## monoclinic ordered ZnS0.75Te0.25 (No. 8)
DFT-PBEsol results
V/N: 21.2 Å³ per atom

## 2H-tungsten(IV) selenide (No. 194), -1% uniaxial strain along [1-100]
GFN1-xTB (tight binding) results
V/N: 18.7 Å³ per atom
measured: unstrained WSe2 (P63/mmc): volume 20.26 Å³/atom (diffraction)

## monoclinic O5 Sn1 W1 (No. 9), at 2 GPa
MS2 results
V/N: 11.8 Å³ per atom

## rhombohedral Ni4 Zn1 (No. 166), -2.4% uniaxial strain along [0001]
DFT-PBE results
V/N: 11.2 Å³ per atom

## tetragonal Be2 Cd1 Ge2 (No. 129)
DFT-r2SCAN results
V/N: 15.6 Å³ per atom

## W3HfSi5 (Cm)
optB88-vdW results
V/N: 15.2 Å³ per atom

## rhombohedral Lu1 O3 Sb1 (No. 148)
DFT-PBEsol results
V/N: 14.5 Å³ per atom

## monoclinic Ag3 In3 Sb1 Sn1 (No. 6)
DFT-PBE results
V/N: 24.8 Å³ per atom

## Si2GeSn (P-4m2), +2% biaxial strain in the (001) plane
revPBE results
V/N: 26.3 Å³ per atom

## Fe3CoPd2 (P3m1)
DFT-PBEsol results
V/N: 12.5 Å³ per atom

## orthorhombic Hf1 O5 W1 (No. 26)
SevenNet-0 (machine-learned potential) results
V/N: 20.0 Å³ per atom

## tetragonal elemental antimony (No. 123)
MACE-MPA-0 (machine-learned potential) results
V/N: 30.0 Å³ per atom
measured: Sb (R-3m): volume 30.20 Å³/atom (diffraction)